Computed values

At the revPBE level, pyrochlore La2Hf2O7 (space group Fd-3m) shows a maximum phonon frequency at Γ with the non-analytical term correction of 717 cm⁻¹.
At the BEEF-vdW level, tetragonal LaOCl (space group P4/nmm) shows a heat of formation of -3.27 eV per atom. In experiments on it, the formation enthalpy is -1018.8 kJ/mol (tetragonal, 298 K).
According to DFT (PBE), Ba<sub>3</sub>Ta<sub>2</sub>Se<sub>9</sub> (space group P2<sub>1</sub>/c) has a heat of formation of -1.30 eV per atom.
According to HSE06+D3, rock-salt rubidium chloride has a lattice parameter a of 6.503 Å. As measured, it has a = 6.54 Å.
According to PBE0, phenacite-type trigermanium tetranitride has a volume per atom of 12.3 Å³/atom.
According to rVV10, beta-nickel monoaluminide has a heat of formation of -0.65 eV per atom. Experiment gives it a formation enthalpy of -118 kJ/mol (ordered).
At the DFT (PBE) level, cubic zirconium(IV) oxide (space group Fm-3m) shows a calculated direct gap E<sub>g</sub>^dir of 3.75 eV. Experimentally, ZrO2 (monoclinic, P21/c) has a smallest direct gap of 5.3 eV (electron energy loss spectroscopy).
According to r2SCAN meta-GGA, cubic BAs (space group F-43m) has a volume per atom of 13.7 Å³/atom. Experimentally, BAs (F-43m) has a volume of 13.63 Å³/atom (diffraction).
At the DFT (PBEsol) level, Pb7O4(BO3)Br3 (space group C2/c) shows a volume per atom of 21.1 Å³/atom. Experiment gives it a volume of 21.17 Å³/atom (293 K, diffraction).
According to G0W0 from r2SCAN+U with spin-orbit coupling, spinel iron(II) orthogermanate (on the r2SCAN+U structure) has a calculated energy band gap of 1.97 eV. In the lab, it shows an optical gap of 2.3 eV (spinel, single crystal, approximate, optical absorption edge).
According to DFT (PBE), europium(II) tungstate (space group I4<sub>1</sub>/a) has a lattice parameter a of 5.426 Å and a lattice parameter c of 11.894 Å. As measured, it has a = 5.411, c = 11.936 Å (scheelite type).
At the vdW-DF3-opt2 level, Tl<sub>2</sub>TeI<sub>6</sub> (space group P2<sub>1</sub>/c) shows a volume per atom of 39.7 Å³/atom. When it is measured, the volume is 40.12 Å³/atom (diffraction).